Simulation summary

Calculations on trigonal CdMgSSe (space group P3m1, trigonal) with M05-2X yield a calculated lowest direct band-gap energy E_dir of 4.479 eV.
With GGA-PBEsol, we obtain for CuBC4N4 (space group P-43m) (-4.5% uniaxial strain along [001]) a calculated lowest direct band-gap energy E_dir of 3.382 eV.
With GGA-PBEsol, we obtain for hexagonal SiO2 (silica) (space group P6_322, hexagonal) (+2.25% shear strain between [11-20] and [1-100]) a calculated lowest direct band-gap energy E_dir of 5.571 eV. Measurements on unstrained SiO2 (P42/mnm) find an optical gap of 8.75 eV (single crystal, 290 K, optical absorption threshold).
With HSE, we obtain for rhombohedral ordered Hg0.5Zn0.5Se (space group R3m, rhombohedral) a calculated lowest direct band-gap energy E_dir of 0.590 eV.
Calculations on monoclinic BiInO3 (bismuth indate) (space group Cm, monoclinic) with r²SCAN yield a calculated lowest direct band-gap energy E_dir of 3.474 eV.
With GGA-PBEsol, we obtain for monoclinic BiCaS2Br (space group C2/m, monoclinic) (+1% biaxial strain in the (010) plane) a calculated lowest direct band-gap energy E_dir of 2.215 eV.
With GGA-PBEsol, we obtain for monoclinic AlCsS2 (space group C2/c, monoclinic) (+2.4% uniaxial strain along [010], other dimensions held) a calculated lowest direct band-gap energy E_dir of 3.394 eV.
With HSE, we obtain for trigonal Zn2Sr2O2SeTe (space group P3m1, trigonal) a calculated lowest direct band-gap energy E_dir of 1.947 eV.
Calculations on tetragonal MgKSb (space group P4/nmm, tetragonal) with evGW0@r²SCAN yield a calculated lowest direct band-gap energy E_dir of 2.377 eV.
Calculations on SiTe (space group Cmc21) with DFT-LDA yield a calculated lowest direct band-gap energy E_dir of 0.290 eV.
Calculations on K2InGaH4 (space group Amm2) with r²SCAN yield a calculated lowest direct band-gap energy E_dir of 1.347 eV.
Calculations on Ga3Al4P3As4 (space group R3m) with HSE12s yield a calculated lowest direct band-gap energy E_dir of 2.092 eV.
With evGW0@r²SCAN, we obtain for trigonal IrKS2 (space group P-3m1, trigonal) a calculated lowest direct band-gap energy E_dir of 2.389 eV.
With HSE, we obtain for KLiSnS2 (space group C2/m) (at 1 GPa) a calculated lowest direct band-gap energy E_dir of 2.458 eV.
Calculations on rhombohedral InScS2 (space group R-3m, rhombohedral) with HSE03 yield a calculated lowest direct band-gap energy E_dir of 2.022 eV and a ΔE relative to R3m of -6.27 meV/atom.
With HSE, we obtain for cubic thorium dioxide (at 6 GPa) a calculated lowest direct band-gap energy E_dir of 6.294 eV. Experimentally, ThO2 (Fm-3m) at ambient pressure has an optical gap of 6.0 eV (approximate value).
With GGA-PBEsol, we obtain for MgAl2SnO6 (space group R3) a calculated lowest direct band-gap energy E_dir of 3.349 eV.
Calculations on trigonal ordered Mg0.25Hg0.75S (space group P3m1, trigonal) (+6.75% shear strain between [1-100] and [0001]) with GGA-PBEsol (remark: doubtful: the gap is so narrow that the bands may be crossed or inverted) yield a calculated lowest direct band-gap energy E_dir of 0.089 eV.
Calculations on monoclinic AgTaO3 (silver tantalate) (space group C2/m, monoclinic) (+1.6% biaxial strain in the (010) plane, other dimensions held) with HISS yield a calculated lowest direct band-gap energy E_dir of 3.921 eV.
Calculations on monoclinic ScSbSe3 (space group P2_1/m, monoclinic) (-1% uniaxial strain along [100]) with DD-RSH-CAM yield a calculated lowest direct band-gap energy E_dir of 1.589 eV.
With TM, we obtain for orthorhombic SrO2 (strontium peroxide) (space group Cmcm, orthorhombic) (remark: doubtful: it relaxed to a cell whose proportions differ from the given one's by over 8%) a calculated lowest direct band-gap energy E_dir of 2.733 eV.
With B3PW91, we obtain for rhombohedral HfMgN2 (space group R-3m, rhombohedral) a calculated lowest direct band-gap energy E_dir of 3.906 eV.
With GW (G0W0 from r²SCAN), we obtain for Mg3Zn2O5 (space group R-3m) a calculated lowest direct band-gap energy E_dir of 5.283 eV.
With r²SCAN, we obtain for hexagonal Mo2WSe2Te4 (space group P-6m2, hexagonal) (-1.5% biaxial strain in the (0001) plane) a calculated lowest direct band-gap energy E_dir of 0.794 eV.
Calculations on CaPdO3 (space group Cmcm) with TPSS yield a calculated lowest direct band-gap energy E_dir of 1.015 eV.
With r²SCAN, we obtain for tetragonal Ga2CO (space group I-42d, tetragonal) a calculated lowest direct band-gap energy E_dir of 2.089 eV.
Calculations on orthorhombic CsCaI3 (cesium calcium iodide) (space group Cmcm, orthorhombic) with RS-DDH yield a calculated lowest direct band-gap energy E_dir of 5.786 eV.
With HSE, we obtain for orthorhombic CuK3O2 (space group Ibam, orthorhombic) a calculated lowest direct band-gap energy E_dir of 2.964 eV.
Calculations on Cd5S2Se2Te (space group I-4m2) with DD-PBE0+SOC yield a calculated lowest direct band-gap energy E_dir of 1.157 eV.
With TM, we obtain for orthorhombic AlGa3P2As2 (space group Fmm2, orthorhombic) a calculated lowest direct band-gap energy E_dir of 1.411 eV.
With GGA-PBEsol, we obtain for monoclinic SnRbH2 (space group C2, monoclinic) (on the lattice of RbGeH2) a calculated lowest direct band-gap energy E_dir of 2.067 eV.
Calculations on rhombohedral ordered Mg0.5Cd0.5S (space group R3m, rhombohedral) (+1.5% biaxial strain in the (0001) plane) with WC yield a calculated lowest direct band-gap energy E_dir of 1.736 eV.